- orthorhombic RuB<sub>2</sub>: r²SCAN (remark: metallic, and in good metals electrons carry most of the heat) Wiedemann–Franz electronic thermal conductivity at 300 K 26 W/mK, ratio of bulk modulus to shear modulus 1.65, longitudinal sound velocity v<sub>L</sub> 8.43 km s⁻¹, transverse elastic wave velocity v<sub>t</sub> 4.88 km s⁻¹, Debye velocity 5.42 km s⁻¹, Debye temperature 777 K, κ<sub>min</sub> 2.3 W/mK; vs observed: Debye temperature 720 K (orthorhombic layered, puckered boron honeycomb, calorimetric, low-temperature heat capacity)
- tetragonal BaAu<sub>2</sub>InSn (I-4m2): r²SCAN (remark: metallic, and in good metals electrons carry most of the heat) Wiedemann–Franz electronic thermal conductivity at 300 K 30 W/mK, ratio of bulk modulus to shear modulus 2.73, longitudinal sound velocity v<sub>L</sub> 3.12 km s⁻¹, transverse elastic wave velocity v<sub>t</sub> 1.55 km s⁻¹, Debye velocity 1.74 km s⁻¹, Debye temperature 174 K, κ<sub>min</sub> 0.39 W/mK
- Pr2Ni2Sn (Immm): r²SCAN (remark: metallic, and in good metals electrons carry most of the heat) Wiedemann–Franz electronic thermal conductivity at 300 K 13 W/mK, ratio of bulk modulus to shear modulus 3.22, longitudinal sound velocity v<sub>L</sub> 3.84 km s⁻¹, transverse elastic wave velocity v<sub>t</sub> 1.80 km s⁻¹, Debye velocity 2.03 km s⁻¹, Debye temperature 216 K, κ<sub>min</sub> 0.53 W/mK
- Mg2Pd3Zn (P4/mmm): r²SCAN (remark: metallic, and in good metals electrons carry most of the heat) Wiedemann–Franz electronic thermal conductivity at 300 K 180 W/mK, ratio of bulk modulus to shear modulus 2.36, longitudinal sound velocity v<sub>L</sub> 4.82 km s⁻¹, transverse elastic wave velocity v<sub>t</sub> 2.51 km s⁻¹, Debye velocity 2.81 km s⁻¹, Debye temperature 338 K, κ<sub>min</sub> 0.90 W/mK
- ThCr2Si2-type YIr<sub>2</sub>Si<sub>2</sub>: r²SCAN (remark: metallic, and in good metals electrons carry most of the heat) Wiedemann–Franz electronic thermal conductivity at 300 K 41 W/mK, ratio of bulk modulus to shear modulus 1.63, longitudinal sound velocity v<sub>L</sub> 5.64 km s⁻¹, transverse elastic wave velocity v<sub>t</sub> 3.28 km s⁻¹, Debye velocity 3.64 km s⁻¹, Debye temperature 426 K, κ<sub>min</sub> 1.1 W/mK
- cubic CoGaSn (F-43m): r²SCAN (remark: metallic, and in good metals electrons carry most of the heat) Wiedemann–Franz electronic thermal conductivity at 300 K 52 W/mK, ratio of bulk modulus to shear modulus 2.58, longitudinal sound velocity v<sub>L</sub> 4.76 km s⁻¹, transverse elastic wave velocity v<sub>t</sub> 2.40 km s⁻¹, Debye velocity 2.69 km s⁻¹, Debye temperature 313 K, κ<sub>min</sub> 0.81 W/mK
- hexagonal HfN (P6<sub>3</sub>/mmc): r²SCAN (remark: metallic, and in good metals electrons carry most of the heat) Wiedemann–Franz electronic thermal conductivity at 300 K 23 W/mK, ratio of bulk modulus to shear modulus 1.44, longitudinal sound velocity v<sub>L</sub> 6.20 km s⁻¹, transverse elastic wave velocity v<sub>t</sub> 3.72 km s⁻¹, Debye velocity 4.12 km s⁻¹, Debye temperature 541 K, κ<sub>min</sub> 1.5 W/mK; vs observed: HfN (B1, Fm-3m): Debye temperature 421 K (calorimetric, computed per mole of metal atoms, not per mole of all atoms, low-temperature specific heat)
- cubic Mg<sub>2</sub>PtCu (Fm-3m): r²SCAN (remark: metallic, and in good metals electrons carry most of the heat) Wiedemann–Franz electronic thermal conductivity at 300 K 130 W/mK, ratio of bulk modulus to shear modulus 2.85, longitudinal sound velocity v<sub>L</sub> 4.30 km s⁻¹, transverse elastic wave velocity v<sub>t</sub> 2.10 km s⁻¹, Debye velocity 2.36 km s⁻¹, Debye temperature 283 K, κ<sub>min</sub> 0.77 W/mK
- trigonal ZrTi<sub>3</sub>Sb<sub>2</sub>P<sub>2</sub> (P3m1): r²SCAN (remark: metallic, and in good metals electrons carry most of the heat) Wiedemann–Franz electronic thermal conductivity at 300 K 20 W/mK, ratio of bulk modulus to shear modulus 1.61, longitudinal sound velocity v<sub>L</sub> 6.08 km s⁻¹, transverse elastic wave velocity v<sub>t</sub> 3.54 km s⁻¹, Debye velocity 3.93 km s⁻¹, Debye temperature 440 K, κ<sub>min</sub> 1.0 W/mK
- tetragonal Mn<sub>2</sub>Au (I4/mmm): r²SCAN (remark: metallic, and in good metals electrons carry most of the heat) electronic thermal conductivity at 300 K from the Wiedemann–Franz law (PBEsol) 43 W/mK, ratio of bulk modulus to shear modulus 2.04, longitudinal sound velocity v<sub>L</sub> 4.13 km s⁻¹, transverse elastic wave velocity v<sub>t</sub> 2.25 km s⁻¹, Debye velocity 2.51 km s⁻¹, Debye temperature 299 K, κ<sub>min</sub> 0.77 W/mK
- tetragonal NiRu<sub>4</sub>Al<sub>5</sub> (P4/mmm): r²SCAN (remark: metallic, and in good metals electrons carry most of the heat) Wiedemann–Franz electronic thermal conductivity at 300 K 66 W/mK, ratio of bulk modulus to shear modulus 1.86, longitudinal sound velocity v<sub>L</sub> 6.88 km s⁻¹, transverse elastic wave velocity v<sub>t</sub> 3.85 km s⁻¹, Debye velocity 4.28 km s⁻¹, Debye temperature 542 K, κ<sub>min</sub> 1.5 W/mK
- trigonal Ca<sub>2</sub>RuZn<sub>6</sub> (P-3m1): r²SCAN (remark: metallic, and in good metals electrons carry most of the heat) Wiedemann–Franz electronic thermal conductivity at 300 K 19 W/mK, ratio of bulk modulus to shear modulus 2.45, longitudinal sound velocity v<sub>L</sub> 4.28 km s⁻¹, transverse elastic wave velocity v<sub>t</sub> 2.20 km s⁻¹, Debye velocity 2.46 km s⁻¹, Debye temperature 280 K, κ<sub>min</sub> 0.70 W/mK